compound, symmetry, functional, remark, highest Γ-point phonon frequency [cm⁻¹], experiment
L12 VRh3, -, GGA-PBEsol, without LO-TO splitting, 234, -
Ni3Ag3Sn2, Pmm2, PET-OMat-S (machine-learned potential), without LO-TO splitting, 199, -
rhombohedral MgCd3Zn3Se7, "R3m, #160", PET-OMat-S (machine-learned potential), without LO-TO splitting, 301, -
cubic Lu2O3, "Ia-3, #206", r²SCAN+D3(BJ), without LO-TO splitting, 621, highest zone-centre phonon 612 cm⁻¹ (Raman)